According to DFT-PBEsol, MgCaSe2 (R3m) has a lowest optical phonon frequency at Γ (imaginary shown as negative) of 103.4 cm⁻¹, an average electronic part of the relative permittivity of 6.338, an isotropically averaged refractive index n(λ → ∞) of 2.518 and a Δn (n_e − n_o) of 0.098.
At the PET-OMat-S (machine-learned potential) level, HfCs2Br2I4 (C2/m) (remark: without LO-TO splitting) shows a top zone-centre optical mode of 192 cm⁻¹.
According to DFT-r2SCAN, LiS (P-1) has a theoretical E_g^dir of 2.205 eV.
According to optB88-vdW, Al2In4N5Sb (P3m1) (remark: doubtful) has an electronic DOS in a window of about ±0.4 eV centered on the Fermi energy of 0.136 states/eV per atom.
According to DFT (LDA), Ag3K3AsP (R3m) has a theoretical energy band gap of 0.92 eV.
At the DFT-HSE06 level, HgYAuGa (F-43m) shows a formation energy per atom of -0.51 eV per atom.
At the DFT-HSE06 level, ScCu4In (F-43m) (+0.8% uniaxial strain along [001]) shows a volume of 14.8 Å^3/atom.
In the lab, NiLuSb (F-43m) at ambient pressure shows a volume of 20.04 Å³/atom (diffraction). According to DFT-PBEsol, half-Heusler NiLuSb (P = 2 GPa) has a volume of 19.4 Å^3/atom.
At the DFT-PBEsol level, AlGa3As3N (R3m) shows a volume of 19.7 Å^3/atom.
At the DFT-HSE06 level, MnV2 (I4/mmm) (remark: without LO-TO splitting) shows a top zone-centre optical mode of 401 cm⁻¹.
According to HLE17, SnRbH (P2_1/m) (lattice parameters set to KSnH values) has a theoretical E_g^dir of 0.970 eV.
At the optPBE-vdW level, ordered Sn1.5Si1.5Pb (P3m1) (under biaxial strain of +1% in the (10-10) plane) shows a theoretical energy band gap of 0.00 eV.